Calculated properties

## LiAlGe2N4 (Pc, no. 7)
r²SCAN results
volume per atom: 10.8 A^3/atom

## NaSbN2 (Pna21, no. 33)
r2SCAN+rVV10 results
volume per atom: 15.4 A^3/atom

## Ac4GeSe3 (I4/mmm)
r²SCAN results
volume per atom: 32.6 A^3/atom

## Pb5V3O13 (P-1, no. 2)
r2SCAN+U results
volume per atom: 15.6 A^3/atom

## Zr4Co7Ga (R-3m)
r²SCAN results
volume per atom: 14.3 A^3/atom

## CaCoC2 (Amm2, no. 38)
r²SCAN results
volume per atom: 12.6 A^3/atom

## ScNbSi2O8 (I-4m2)
r²SCAN results
volume per atom: 10.4 A^3/atom

## Ti5H4S2 (I4/mmm, no. 139)
GGA-PBEsol results
volume per atom: 10.8 A^3/atom

## Y2ScInN4 (P2/c)
r²SCAN results
volume per atom: 13.3 A^3/atom

## Y2(CN2)NCl (Cmmm, no. 65)
r²SCAN results
volume per atom: 15.7 A^3/atom

## Hg2InGa2AlS8 (C2, no. 5)
r²SCAN results
volume per atom: 23.8 A^3/atom

## PdTaO4 (Cmmm, no. 65)
r²SCAN results
volume per atom: 11.8 A^3/atom

## Y5GaTe4 (R-3m, no. 166)
r2SCAN+rVV10 results
volume per atom: 28.6 A^3/atom

## Mg38GeO40 (Pm)
HSE results
volume per atom: 9.4 A^3/atom

## Cs2KYH4F2 (I4/mmm, no. 139)
r²SCAN results
volume per atom: 21.7 A^3/atom

## Lu2(CN2)3 (C2/m, no. 12)
r²SCAN results
volume per atom: 14.8 A^3/atom
observed: Lu2(CN2)3 (R32): volume 15.16 Å³/atom (293 K, diffraction)

## scheelite SrWO4
HSE results
volume per atom: 14.8 A^3/atom

## LuAgV2O7 (C2)
HSE results
volume per atom: 14.8 A^3/atom

## La47MgNi15C (Cm, no. 8)
r²SCAN results
volume per atom: 30.1 A^3/atom

## BaTiO3 (R-3, no. 148)
HSE results
volume per atom: 14.3 A^3/atom
observed: BaTiO3 (R3m): volume 12.84 Å³/atom (diffraction)

## BaEr2Se4 (Pnma)
r2SCAN+rVV10 results
volume per atom: 28.0 A^3/atom
observed: volume 27.92 Å³/atom (100 K, diffraction)

## Ni3Al2Si3 (R3m)
r²SCAN results
volume per atom: 12.9 A^3/atom

## Cs2Ni3In5 (R-3m, no. 166)
r2SCAN+rVV10 results
volume per atom: 34.1 A^3/atom

## CsAlSi3P4 (P21/m)
vdW-DF-cx results
volume per atom: 25.6 A^3/atom

## ZrGa2 (I41/amd)
r²SCAN results
volume per atom: 17.7 A^3/atom
observed: ZrGa2 (Cmmm): volume 17.69 Å³/atom (diffraction)

## Pt2Ti3Mo2N4 (P-3m1)
r²SCAN results
volume per atom: 11.3 A^3/atom

## Hf3Au4Sn4 (I-42m, no. 121)
r²SCAN results
volume per atom: 24.0 A^3/atom

## Hf2Zr6C7 (P4332, no. 212)
r²SCAN results
volume per atom: 13.8 A^3/atom

## NiAs-type BaO (P63/mmc)
r²SCAN results
volume per atom: 21.1 A^3/atom

## GdAg24InAl6F48 (P1, no. 1)
r²SCAN results
volume per atom: 13.3 A^3/atom

## SrZr2N3 (P63/mmc, no. 194)
r²SCAN results
volume per atom: 13.8 A^3/atom

## Mg2Ni2Ta2O9 (Pbcn, no. 60)
r2SCAN+U results
volume per atom: 10.7 A^3/atom